First-principles data

At the r2SCAN+U level, Ce1 Mn2 O5 Ra1 [P4/mmm, no. 123] shows an electronic DOS at the Fermi energy of 0.36 per eV per atom.
At the r2SCAN+rVV10 level, As1 Ba2 Ga1 Ge1 [P2₁/m, no. 11] shows a magnitude of the Ge quadrupole coupling constant of 17.9 MHz, a highest ν_NQR(Ge) of 2.74 MHz, an arsenic electric field gradient (Vzz) of -12.3 ×10²¹ V/m², an EFG asymmetry (As) of 0.95, a magnitude of the As quadrupole coupling constant of 92.4 MHz and a highest ν_NQR(As) of 52.6 MHz.
At the DFT (r2SCAN) level, B1 Bi1 Pt3 [C2/m, no. 12] shows an average interband contribution to Im(ε) in the 800–2500 nm range of 44.
At the r2SCAN+U level, Cu5 H2 Mn2 O18 P4 [P1̄, no. 2] shows a mean Bader effective charge QB of Cu of 1.32 e, a mean Bader effective charge QB of Mn of 1.60 e, a mean Bader effective charge QB of H of 0.61 e, a mean Bader effective charge QB of P of 3.87 e and a mean Bader effective charge QB of O of -1.47 e.
According to r2SCAN+rVV10, C₁₃H₉N₅O₂ [P1̄, no. 2] has a N 2p orbital occupancy per atom of 2.9 and a VBM-referenced center of mass of the occupied N 2p partial DOS of -4.76 eV.
According to r2SCAN+rVV10, Cl6 Pb1 Tc1 [C2/m, no. 12] has a mean atomic volume of 28.2 A^3/atom.
At the DFT (r2SCAN) level, Ti6CoBi2 [P-62m] shows a shear modulus of 54.8 GPa, a modulus of elasticity of 140 GPa, a negative ratio of transverse to axial strain of 0.28, a ρ_calc of 7.69 g cm⁻³, a hydrostatic bulk modulus of 106 GPa and a universal elastic anisotropy (AU) of 0.21.
At the DFT (r2SCAN) level, Pt1 Zn8 [I4/mmm, no. 139] shows a DOS at the Fermi level (SOC included) of 0.23 per eV per atom and a cohesive energy with SOC of 2.03 eV/atom.
At the DFT (r2SCAN) level, Cu3 Sc1 Se3 [R3̄, no. 148] shows a mean Bader effective charge QB of Cu of 0.39 e, a mean Bader effective charge QB of Sc of 1.74 e and a mean Bader effective charge QB of Se of -0.97 e.
According to r2SCAN+U, F1 O1 V1 [Pnma, no. 62] has a local magnetic moment on V of 1.59 Bohr magnetons.
According to DFT (r2SCAN), UFe3B2 [P6/mmm] has a hyperbolic spectral bandwidth Δ(ħω) of 0.00 eV and an average interband contribution to Im(ε) in the 800–2500 nm range of 37.
According to DFT (r2SCAN), Ga1 Pt1 Zr2 [P2₁/m, no. 11] has a NN Pt–Ga separation of 2.68 angstrom and a NN Zr–Pt separation of 2.77 angstrom.
At the DFT (r2SCAN) level, B2 C6 Ca1 [Fmm2, no. 42] shows an energy separation between the two highest valence bands of 2.41 eV.
At the r2SCAN+rVV10 level, C₄H₂₆B₁₄N₄O₂₆ [P1̄, no. 2] shows a mean atomic volume of 8.7 A^3/atom. When it is measured, the volume is 8.89 Å³/atom (293 K, diffraction).
According to r2SCAN+rVV10, As2 Cd1 Ge1 K1 [P1̄, no. 2] has a Ge 4p orbital occupancy per atom of 2.5, an As 4s orbital occupancy per atom of 1.7, a VBM-referenced center of mass of the occupied As 4s partial DOS of -10.19 eV, an As 4p orbital occupancy per atom of 4.1 and a VBM-referenced center of mass of the occupied As 4p partial DOS of -2.15 eV.
At the DFT (r2SCAN) level, La5 Mg4 Sc1 [P4/mmm, no. 123] shows a magnetic polarization J of 0.005 T and a spin polarization ratio at the Fermi level of 14 %.
At the r2SCAN+rVV10 level, C₁₁H₆ClMnO₄S [P1̄, no. 2] shows a shear modulus of 5.8 GPa, a modulus of elasticity of 14.9 GPa, a negative ratio of transverse to axial strain of 0.28, a ρ_calc of 1.82 g cm⁻³, a hydrostatic bulk modulus of 10.0 GPa and a universal elastic anisotropy (AU) of 2.1.
At the DFT (r2SCAN) level, Al1 O1 Sc1 Y2 [P4/mmm, no. 123] shows a shear modulus of 59.5 GPa, a modulus of elasticity of 147 GPa, a negative ratio of transverse to axial strain of 0.24, a ρ_calc of 4.49 g cm⁻³, a hydrostatic bulk modulus of 93.3 GPa and a universal elastic anisotropy (AU) of 0.17.
At the DFT (r2SCAN) level, VNi4Pd3 [I4/mmm] shows a V 3d orbital occupancy per atom of 3.8, a mean energy of the filled vanadium 3d states measured from the Fermi level of -2.58 eV, a Ni 3d orbital occupancy per atom of 8.8, a mean energy of the filled nickel 3d states measured from the Fermi level of -1.81 eV, a Pd 4d orbital occupancy per atom of 9.3 and a mean energy of the filled palladium 4d states measured from the Fermi level of -3.52 eV.
At the hybrid DFT (HSE06) level, NaPbVO4 [P21/m] shows a theoretical Eg of 4.55 eV.
At the DFT (r2SCAN) level, Zr5Rh4Cu [P4/mmm] shows an elastic tensor component C11 of 200 GPa, an elastic tensor component C12 of 164 GPa, an elastic tensor component C13 of 133 GPa, an elastic tensor component C33 of 218 GPa, an elastic tensor component C44 of 39.7 GPa and an elastic tensor component C66 of 45.9 GPa.
At the r2SCAN+rVV10 level, CsCuPS4 [I4/mcm] shows a valence-band hole effective mass within the ab plane of 5.9 m0 and a mh* along c of 3.8 m0.
At the r2SCAN+rVV10 level, C₁₆H₁₆I₂O₁₄Zn₂ [C2, no. 5] shows a Pugh's ratio B/G of 1.97, a longitudinal wave speed cL of 3.76 km s⁻¹, a shear sound velocity of 2.07 km s⁻¹, an average speed of sound of 2.30 km s⁻¹, a Debye temperature of 304 K and a κL,min of 0.86 W/mK.
According to DFT (r2SCAN), Ag1 O4 Te1 [C2/c, no. 15] has an O 2p orbital occupancy per atom of 5.0 and a VBM-referenced center of mass of the occupied O 2p partial DOS of -3.17 eV.
According to DFT (r2SCAN), Au3 Mg1 Sc2 [P4/mmm, no. 123] has a magnesium electric field gradient (Vzz) of -0.26 ×10²¹ V/m², an EFG asymmetry (Mg) of 0.00, a magnitude of the Mg quadrupole coupling constant of 1.25 MHz and a highest ν_NQR(Mg) of 0.376 MHz.
At the DFT (r2SCAN) level, La5Si3O [P63/mcm] shows a plasma energy of 1.84 eV, a root-mean-square Fermi velocity of 2.50 ×10⁵ m/s, a bulk resistivity × electron mean free path of 39.2 ×10⁻¹⁶ Ω m², a lowest Drude plasma frequency of 1.57 eV, a maximum plasma frequency of 1.96 eV and a resistivity–mean free path product along the best axis of 35.9 ×10⁻¹⁶ Ω m².
At the DFT (r2SCAN) level, As2 O6 Pa1 Rb1 [R3̄, no. 148] shows a NN As–O separation of 1.76 angstrom, a NN Pa–O separation of 2.18 angstrom and a NN Rb–O separation of 3.11 angstrom.
At the DFT (r2SCAN) level, Hf2 Ir2 Sn1 [P4/mbm, no. 127] shows an elastic tensor component C11 of 242 GPa, an elastic tensor component C12 of 166 GPa, an elastic tensor component C13 of 120 GPa, an elastic tensor component C33 of 329 GPa, an elastic tensor component C44 of 88.4 GPa and an elastic tensor component C66 of 65.9 GPa.
According to r2SCAN+rVV10, Ag1 Bi1 Ca1 Se3 [P2₁/m, no. 11] has an average atomic basin volume of silver from Bader analysis of 19.3 Å^3, an average atomic basin volume of calcium from Bader analysis of 14.5 Å^3, an average atomic basin volume of bismuth from Bader analysis of 22.6 Å^3 and an average atomic basin volume of selenium from Bader analysis of 32.2 Å^3.
At the DFT (r2SCAN) level, Au6 Mn1 Pd5 [Immm, no. 71] shows a mean Bader effective charge QB of Mn of 1.09 e, a mean Bader effective charge QB of Pd of 0.00 e and a mean Bader effective charge QB of Au of -0.19 e.
According to DFT (r2SCAN), Br3 Li6 N1 [P2₁/c, no. 14] has a heat of formation of -1.23 eV/atom.
According to DFT (r2SCAN), Ca2Y3Pt4 [P21/c] has a ρλ product along the least favorable axis of 39.8 ×10⁻¹⁶ Ω m².